## Ga₂Ni₅Mn (space group Fmmm)
PBEsol results
DOS within ~0.4 eV of E_F: 0.796 states/eV per atom
near-E_F spin polarization: 8.78 %
largest atomic spin magnetic moment: 3.272 μB

## (001) LaSe₂ surface (space group P2₁/c), 12.6 Å slab
r2SCAN results
ionization potential (IP): 4.94 eV

## TlAuS₂ (space group P4/mbm), Ag substitutional on Au (Ag_{Au}), 1-in-8 replacement
r2SCAN results
energy of substitution: 0.59 eV

## Cu5Zn4Sn (space group P4/mmm)
r2SCAN results
volume per atom: 13.6 Å³/atom

## Sn₂HfSe₆ (space group P3̄m1)
HISS results
calculated widest DOS gap near the Fermi level E_F: 1.445 eV
calculated HOMO-LUMO gap: 1.445 eV

## HgMgSe₂ (space group Pna2₁), Ga substitutional on Mg (Ga_{Mg}), 1-in-8 replacement
r2SCAN results
lattice constant a: 7.436 angstrom
b-axis lattice constant: 8.562 angstrom
unit-cell parameter c: 7.030 angstrom
mean distance between the dopant and its 4 nearest neighbours: 2.454 angstrom
atomic volume change ΔΩ/Ω_0: 0.427 %

## MgPb₂F₆ (space group Fmmm)
TPSSh results
calculated bandgap energy: 5.64 eV

## AlCo₂U₂ (space group P4/mbm), Fe substitutional on Co (Fe_{Co}), 1-in-12 replacement
LDA results
DOS within ~0.4 eV of E_F: 2.021 states/eV per atom

## Zr4AuGe (space group P4/mcc)
r2SCAN results
lattice constant a: 6.701 angstrom
unit-cell parameter c: 5.526 angstrom
ρ_calc: 8.492 g cm⁻³
mean nearest-neighbour (NN) spacing: 2.829 angstrom
shortest interatomic distance d_min: 2.763 angstrom

## Sr4SnP (space group P4/mmm), (101) surface, 8.7 Å film
r2SCAN results
work function φ: 1.87 eV

## Ba3Sc2Cu2O5S2 (space group I4/mmm), Pd substituting for Cu, 1 in 4
HSE06 results
calculated widest DOS gap near the Fermi level E_F: 2.654 eV
calculated HOMO-LUMO gap: 0.000 eV
experimental value: undoped Ba3Sc2Cu2O5S2 (I4/mmm): band gap = 3.27 eV (powder, diffuse reflectance)

## AuCu8 (space group I4/mmm), (101) surface, 9.9 Å film
r2SCAN+SOC results
remark: doubtful: it includes the strain energy of another functional's geometry
E_surf: 1.68 J m-2

## (101̄0) MoHfAs surface (space group P6̄2m), 18.3 Å slab
r2SCAN+SOC results
remark: doubtful: it includes the strain energy of another functional's geometry
E_surf: 2.12 J m-2

## quaternary Heusler GaCoFeCr, Ni substitutional on Cr (Ni_{Cr}), 1-in-8 replacement
PBEsol+DMFT results
maximum long-time d-shell magnetic moment in the paramagnetic phase: 1.808 μB
largest instantaneous d-electron local moment: 2.611 μB

## Zn₇Se₅Te₂ (space group R3m), neutral Se self-interstitial (Seᵢ), 42-atom supercell, elemental reference states
PET-OMat-S (machine-learned potential) results
ΔE_f: 1.63 eV

## (101) Fe₃V₂Ta surface (space group P4/mmm), 10.7 Å slab
LDA results
remark: doubtful: it includes the strain energy of another functional's geometry
E_surf: 3.33 J m-2